First-principles data

ZrSe<sub>2</sub>I<sub>2</sub> [C2/m], 2D form, 1 layer by r²SCAN+D3(BJ) → CBM depth below vacuum 4.4 eV
Sn<sub>4</sub>AgIr<sub>3</sub>Ba<sub>2</sub> [C222], substitutional Bi impurity at the Sn site (Bi<sub>Sn</sub>) (site 1 of 3), 1 in 12 by OFR2 (remark: doubtful: it includes the strain energy of another functional's geometry) → substitution energy E<sub>sub</sub> 0.5 eV
ReMoS<sub>4</sub>, neutral Mo vacancy (V<sub>Mo</sub>) (site 1 of 2) in a sheet, 36-atom cell, from the pure elements by MACE-MPA-0 (machine-learned potential) → E<sub>f</sub> 5.0 eV
In<sub>5</sub>Zn<sub>2</sub>ZrHf<sub>3</sub> [Pm] by rVV10 (remark: doubtful: it includes the strain energy of another functional's geometry) → E<sub>f</sub> -0.1 eV atom⁻¹
CaLaPt4 [F-43m], Pd substituting for Pt, 1 in 16 by r2SCAN → cell parameter a 7.742 Å, average distance from the dopant site to its 6 nearest neighbors 2.738 Å, ΔV/V (per-atom volumes) 0.009 %
massicot (lead(II) oxide) by GW (G0W0 from PBEsol) → calculated E<sub>gap</sub> 2.6 eV; vs experiment: band gap = 2.5 eV (orthorhombic beta)
Ga<sub>6</sub>V<sub>6</sub>Hf [Immm], neutral Ga-on-vanadium antisite (Ga<sub>V</sub>) (site 1 of 2), 26-atom cell, from the pure elements by PBEsol (remark: doubtful: it relaxed to a cell whose proportions differ from the given one's by over 8%) → E<sub>f</sub> -0.1 eV
Ag<sub>3</sub>Pt<sub>2</sub>(001) surface [I4/mmm], 10.3 Å film by r2SCAN → nearest-neighbor distance averaged over all atoms 2.798 Å, vertical distance between the film's topmost and bottommost nuclei 8.236 Å, separation of the closest pair of atoms 2.798 Å
AgLi<sub>2</sub>I<sub>3</sub> [Cmc2<sub>1</sub>] by WC (remark: doubtful: it includes the strain energy of another functional's geometry) → E<sub>f</sub> -1.0 eV atom⁻¹
NiPd, film with its surfaces parallel to the (001) planes, about 9 Å thick ({311} on the underlying cubic axes), with Pt for the outermost Pd by r2SCAN → work function 5.3 eV
HgZn<sub>5</sub>Se<sub>4</sub>Te<sub>2</sub> [P31m] by r2SCAN → average electron effective mass 0.10 m_e
Ba5Bi2O2 [C2/m] by PBEsol+D3 → volume per atom 33 Å³ per atom
W<sub>6</sub>Ta(10-10) surface [R-3], 3.4 Å film by r2SCAN → N(E) within ~0.2 eV of E<sub>F</sub> 1.050 states/eV per atom
ordered Rb0.8K0.2I [Immm, no. 71], neutral iodine monovacancy (site 3 of 3), 30 atoms/cell by HSE06 → calculated max. energy gap near E<sub>F</sub> 3.769 eV, calculated highest occupied to lowest unoccupied eigenvalue gap 0.352 eV, net spin magnetic moment per cell 1 Bohr magnetons, largest atomic spin magnetic moment 0.025 Bohr magnetons
Ga<sub>4</sub>SbP<sub>3</sub> [P6<sub>3</sub>mc] by BEEF-vdW → volume per atom 23 Å³ per atom
Nb<sub>2</sub>HfB<sub>4</sub> [Immm] by r2SCAN → cell parameter a 3.162 Å, lattice constant b 3.358 Å, c-axis lattice parameter 14.18 Å, density ρ 8.993 g/cm3, nearest-neighbor distance averaged over all atoms 2.095 Å, separation of the closest pair of atoms 1.837 Å